DFT results

crystal; space group; system; method; result; measured
Zr3N2; R-3m; under 4.5 GPa; DFT (r2SCAN); "unit-cell parameter a 3.241 angstrom; c 23.49 angstrom; crystal density 7.035 g/cm3; average distance from each atom to its closest neighbor 2.282 angstrom; d_min(Zr–first shell) 2.277 angstrom; d_max from Zr to its first coordination shell 2.291 angstrom"; -
RbTlS5; Cm; -; DFT (r2SCAN); "unit-cell parameter a 10.58 angstrom; cell parameter along the b axis 9.031 angstrom; c 4.503 angstrom; crystal density 3.647 g/cm3; average distance from each atom to its closest neighbor 2.374 angstrom; β (conventional cell) 107.7 °"; -
Nb; Fddd; -; DFT (r2SCAN); "unit-cell parameter a 2.739 angstrom; cell parameter along the b axis 5.415 angstrom; c 9.886 angstrom; crystal density 8.416 g/cm3; average distance from each atom to its closest neighbor 2.739 angstrom"; Nb (Im-3m): density = 8.57 g/cm³ (at STP)
InAlPSb; P-4m2; -; DFT (r2SCAN); "unit-cell parameter a 4.251 angstrom; c 12.09 angstrom; crystal density 4.477 g/cm3; average distance from each atom to its closest neighbor 2.550 angstrom"; -
CdZn3Hg2S5Se; Cm; (001)-plane biaxial strain: +2.4%; hybrid DFT (HSE06); "unit-cell parameter a 18.15 angstrom; cell parameter along the b axis 4.107 angstrom; c 7.910 angstrom; crystal density 5.499 g/cm3; average distance from each atom to its closest neighbor 2.452 angstrom; d_min(Hg–first shell) 2.542 angstrom"; -
TaRh3; P6_3/mmc; -; DFT (r2SCAN); "unit-cell parameter a 5.498 angstrom; c 4.407 angstrom; crystal density 14.09 g/cm3; average distance from each atom to its closest neighbor 2.709 angstrom"; -
BeSe; P4_2/mnm; [001] axis strained uniaxially by +1%; DFT (r2SCAN); "unit-cell parameter a 6.257 angstrom; c 3.706 angstrom; crystal density 4.027 g/cm3; average distance from each atom to its closest neighbor 2.225 angstrom; d_min(Se–first shell) 2.225 angstrom; d_max from Se to its first coordination shell 2.263 angstrom"; unstrained BeSe (zincblende, F-43m): density = 4.32 g/cm³ (calculated (X-ray) density)
sulvanite Cu3NbTe4; P-43m; -; DFT (r2SCAN); "unit-cell parameter a 5.962 angstrom; crystal density 6.220 g/cm3; average distance from each atom to its closest neighbor 2.611 angstrom"; a = 5.923 Å (powder)